DFT results

tetragonal OsAl<sub>2</sub> [I4/mmm, No. 139] was studied in r2SCANh, where its atomic volume equals 13.7 Å^3/atom.
As measured, SrTiO3 (Pm-3m) has a highest zone-centre phonon of 546.1 cm⁻¹ (cubic perovskite, single crystal, 300 K, FTIR reflectivity). Within rev-vdW-DF2, cubic SrTiO<sub>3</sub> (remark: without LO-TO splitting) is found to have an ω<sub>max</sub>(Γ) of 529 cm^-1.
Measurements on KI (Fm-3m) find a band gap of 6.0 eV (rocksalt). NaCl-type KI (geometry: r2SCAN-rVV10) was studied in an optimally tuned hybrid with spin-orbit coupling, where its calculated band-gap energy equals 6.68 eV.
tetragonal CsPb<sub>2</sub>Br<sub>5</sub> was studied in PBE+D3, where its elastic modulus C<sub>33</sub> equals 16.5 GPa, its elastic modulus C<sub>44</sub> equals 9.4 GPa and its elastic modulus C<sub>66</sub> equals 16.5 GPa.
Measurements on Na2In2SiS6 (Cc) find a volume of 24.43 Å³/atom (293 K, diffraction). Within LAK, monoclinic Na<sub>2</sub>In<sub>2</sub>SiS<sub>6</sub> [Cc, No. 9] is found to have an atomic volume of 25.4 Å^3/atom.
Within RPBE, CoBr2 [P-3m1] is found to have an atomic volume of 32.9 Å^3/atom.
Experimentally, AgCl (Fm-3m) has a longitudinal speed of sound of 3.132 km/s (rock salt, 293 K, Hill average of single-crystal constants, ultrasonic pulse), a transverse speed of sound of 1.194 km/s (rock salt, 293 K, Hill average of single-crystal constants, ultrasonic pulse) and a Debye temperature of 183 K (298 K, calorimetric, fitted to room-temperature data). rock-salt AgCl [Fm-3m] was studied in rVV10, where its longitudinal elastic wave velocity equals 3.39 km/s, its shear-wave speed equals 1.26 km/s and its Debye temp. equals 148 K.
Measurements on Mg2SiO4 (Pnma) find a band gap of 8.7 eV (forsterite, 300 K, normal-incidence specular reflectance). forsterite (Mg2SiO4) [Pnma] (on the r2SCAN structure) was studied in HISS, where its calculated E<sub>g</sub>^dir equals 7.83 eV.
Measurements on TiS3 (P21/m) find a band gap of 1.3 eV. monoclinic TiS<sub>3</sub> [P2<sub>1</sub>/m, No. 11] (geometry: r2SCAN-rVV10) was studied in G0W0@HSE06, where its calculated band-gap energy equals 1.28 eV.
In experiments on ErPt2 (Fd-3m), a = 7.575 Å (diffraction). Within r2SCANh, C15 ErPt<sub>2</sub> is found to have a unit-cell parameter a of 7.579 Å.
gamma'-Bi<sub>2</sub>MoO<sub>6</sub> was studied in r2SCAN0, where its formation energy per atom equals -1.64 eV atom⁻¹.
Within PBE+D3, Ta4AlC3 [P63/mmc] (remark: the same as without the splitting, since it is a metal in PBE+D3) is found to have a highest zone-centre mode frequency (LO/TO splitting included) of 727 cm^-1.
Within revTPSS, Cu2MnAl Heusler alloy [Fm-3m] is found to have a formation energy per atom of -0.14 eV atom⁻¹.
Within HSE06 hybrid DFT, Ti<sub>2</sub>GeC MAX phase [P6<sub>3</sub>/mmc, No. 194] is found to have an elastic modulus C<sub>33</sub> of 320 GPa, an elastic modulus C<sub>44</sub> of 134 GPa and an elastic modulus C<sub>66</sub> of 116 GPa.
As measured, ZrB2 (P6/mmm) has a C33 of 436 GPa (single crystal, 300 K, rectangular parallelepiped resonance), a C44 of 248 GPa (hexagonal) and a C66 of 255.4 GPa (single crystal, 300 K, rectangular parallelepiped resonance). Within r2SCANh, AlB2-type ZrB<sub>2</sub> is found to have an elastic modulus C<sub>33</sub> of 455 GPa, an elastic modulus C<sub>44</sub> of 265 GPa and an elastic modulus C<sub>66</sub> of 270 GPa.
In the lab, LuAg2 (I4/mmm) shows a = 3.628, c = 9.113 Å (MoSi2 type). tetragonal LuAg<sub>2</sub> [I4/mmm, No. 139] was studied in BLYP, where its unit-cell parameter a equals 3.766 Å and its lattice constant c equals 9.250 Å.
Measurements on ZnCr2O4 (Fd-3m) find a formation enthalpy of -1548.1 kJ/mol, or -2.2921 eV/atom (298 K). Within revPBE+D3, ZnCr2O4 [Fd-3m] is found to have a formation energy per atom of -1.78 eV atom⁻¹.
In experiments on NaBF4 (Cmcm), a = 6.842, b = 6.272, c = 6.795 Å (293 K, synchrotron powder XRD, on the paper's own axes). ferruccite (NaBF4) [Cmcm] was studied in r2SCAN-L, where its unit-cell parameter a equals 6.780 Å, its cell length b equals 6.081 Å and its lattice constant c equals 6.772 Å.
As measured, EuVO4 (I41/amd) has a = 7.236, c = 6.366 Å (powder XRD at ambient conditions). tetragonal EuVO<sub>4</sub> [I4<sub>1</sub>/amd, No. 141] was studied in vdW-DF2, where its unit-cell parameter a equals 7.423 Å and its lattice constant c equals 6.563 Å.
As measured, NbNi3 (Pmmn) has a volume of 12.44 Å³/atom (diffraction). Within r2SCAN+D3, D0a NbNi<sub>3</sub> is found to have an atomic volume of 11.9 Å^3/atom.
In the lab, PdPb2 (I4/mcm) shows a volume of 22.95 Å³/atom (diffraction). tetragonal PdPb<sub>2</sub> [I4/mcm, No. 140] was studied in rev-vdW-DF2, where its atomic volume equals 23.8 Å^3/atom.
Within G0W0@PBE, K3B6O10Cl [R3m] (on the r2SCAN structure) is found to have a calculated E<sub>g</sub>^dir of 8.67 eV.
In experiments on CdIn2Te4 (I-4), the smallest direct gap is 1.25 eV. defect chalcopyrite CdIn<sub>2</sub>Te<sub>4</sub> (geometry: r2SCAN-rVV10) was studied in G0W0@HSE06, where its calculated E<sub>g</sub>^dir equals 1.99 eV.
Experiment gives SrBi2O6 (P-31m) an optical gap of 1.93 eV (diffuse reflectance). Within G0W0@HSE06, trigonal SrBi<sub>2</sub>O<sub>6</sub> [P-31m, No. 162] (at the r2SCAN geometry) is found to have a calculated band-gap energy of 3.60 eV.